Simulation summary

[LDA] rock-salt AgCl, at 6 GPa (remark: without LO-TO splitting): top zone-centre optical mode = 165 1/cm [observed: AgCl (Fm-3m) at ambient pressure: highest zone-centre phonon 119 cm⁻¹ (25 K, far-infrared reflection)]
[PET-OMat-S (machine-learned potential)] Ru3Rh in P-6m2: lowest zone-center optical phonon frequency (negative if imaginary) = 121.9 1/cm
[PET-OMAD-S (machine-learned potential)] TaTiC2 in P4/mmm, no. 123: bulk modulus B0 = 271 GPa
[GGA-PBE] GaB2P3 in P3m1 (remark: without LO-TO splitting): top zone-centre optical mode = 741 1/cm
[EAM (force field)] MgAl7 in P-6m2, no. 187: average volume per atom = 17.5 A^3/atom
[optB86b-vdW] Ag3Sb in P-3m1, no. 164: electronic DOS in a window of about ±0.2 eV centered on the Fermi energy = 0.316 states/eV per atom
[HSE06@PBE] YPS4 in I-4, no. 82, on the lattice of InPS4: calculated Eg = 3.23 eV
[optB86b-vdW] CsCl-type BePd: calculated Eg = 0.00 eV